Computed values

Hf2NbC3 in P-3m1 / r2SCAN+rVV10 / formation energy per atom: -1.0 eV per atom
ScTi3N4 in No. 166 / DFT-r2SCAN / density: 5.14 g/cm^3 / ΔE vs. competing phases: 3 meV/atom / E_coh: 6.66 eV per atom / density of states at the Fermi energy: 0.34 per eV per atom
Ti2TaC3 in No. 71, (130)-oriented surface / DFT-r2SCAN (remark: on (130), O next to Ta, H to C and Ta) / activation barrier Ea for H2O(ads) dissociation calculated with the r2SCAN functional: 0.53 eV / r²SCAN transition state energy for dissociative chemisorption of H2O: -0.14 eV
SrCaZr7O16 in No. 146 / r2SCAN0 / net magnetic moment μ: 0.0 μB per atom
L12 HfPt3 in No. 221 / DFT-r2SCAN / bulk elastic modulus: 252 GPa
Sr2GeSe4 in Ama2 / r2SCAN+rVV10 / volume: 29 Å^3/atom; vs measured: volume = 28.70 Å³/atom (diffraction)
Co2NbTe2 in No. 62 / r2SCAN+rVV10 / net magnetic moment μ: 0.0 μB per atom
PtAg6 in R-3m, compare: mixture / LDA against the same mixture relaxed again / formation energy with respect to competing phases (LDA): 60 meV/atom
Cs2ZrGe3O9 in No. 176 / DFT-r2SCAN / volume: 17 Å^3/atom
Y3Pt2Ga9 in No. 71 / DFT-r2SCAN / bulk elastic modulus: 99 GPa
SrMg2Rh in No. 63, (010)-oriented surface / DFT-r2SCAN / surface energy: 0.6 J/m²
LiMoS2 in No. 2 / DFT-HSE06 / calculated energy band gap: 1.6 eV
CaIn2O4 in No. 62 / DFT-HSE06 / volume: 13 Å^3/atom
Li2B2Se5 in No. 15, (110)-oriented surface / r2SCAN+rVV10 / surface energy: 0.5 J/m²
Ni2ZrGe in No. 62 / DFT-r2SCAN / net magnetic moment μ: 0.0 μB per atom
CsTl3Se2 in No. 12, neutral v_Se / DFT-r2SCAN / change in net magnetic moment per vacancy: 0.00 μB
ScSbS3 in No. 62 / the study of doping limits (r2SCAN+rVV10, against HSE06's band edges) / E_pin(p-type) − E_VBM: 0.55 eV / upper limit of the Fermi level under n-type doping, measured down from the CBM: 0.37 eV / doping limit (lesser of n-type and p-type): 0.37 eV
Pd4B in C2/c, (001) surface / DFT-r2SCAN / E_vac − EF: 5.0 eV
Mn5Ga2Si in No. 139 / DFT-r2SCAN (remark: the magnetic order is undecided) / maximum magnetic moment on an individual atom: 3.51 μB / μ0M: 0.76 T / magnitude of the spin polarisation P at the Fermi energy: 21 % / energy of the lowest non-ferromagnetic order relative to the ferromagnetic state: -60 meV per magnetic atom
LaMg3Sb3 in No. 194 / r2SCAN+rVV10 / net magnetic moment μ: 0.0 μB per atom
Ba2MgP2 in No. 36 / r2SCAN+rVV10 / density: 3.97 g/cm^3 / ΔE vs. competing phases: -14 meV/atom / E_coh: 3.88 eV per atom
Ag2BeSiS4 in No. 82 / DFT-r2SCAN / G-modulus: 23 GPa / modulus of elasticity in tension: 64 GPa
NaTi2SbO6 in No. 99 / DFT-r2SCAN / formation energy per atom: -2.6 eV per atom
BaPd2Sb2 in No. 139, (112)-oriented surface / r2SCAN+rVV10 / E_vac − EF: 3.9 eV
D022 TaNi3 in I4/mmm, (111) surface, no spin / DFT-r2SCAN / E_vac − EF: 4.5 eV
MnFeCoGe in No. 216 / DFT-r2SCAN / density: 8.82 g/cm^3 / ΔE vs. competing phases: 129 meV/atom / E_coh: 4.20 eV per atom / density of states at the Fermi energy: 0.48 per eV per atom
Bi2Ga4O9 in No. 55 / DFT-HSE06 / calculated energy band gap: 4.2 eV; vs measured: band gap = 2.75 eV (powder)
Dy2PdZn16 in No. 160, (10-11)-oriented surface / DFT-r2SCAN / surface energy: 1.3 J/m²
Mg7Ni16SnO32 in I-42m / r2SCAN+U / formation energy per atom: -1.5 eV per atom
Pr2GeS in No. 123 / DFT-r2SCAN / formation energy per atom: -1.7 eV per atom
CeMoN2 in Pnma / DFT-r2SCAN / density: 8.67 g/cm^3 / ΔE vs. competing phases: -91 meV/atom / E_coh: 6.05 eV per atom / density of states at the Fermi energy: 0.26 per eV per atom
Ag24TcP7Te32 in No. 1 / r2SCAN+rVV10 / formation energy per atom: 0.0 eV per atom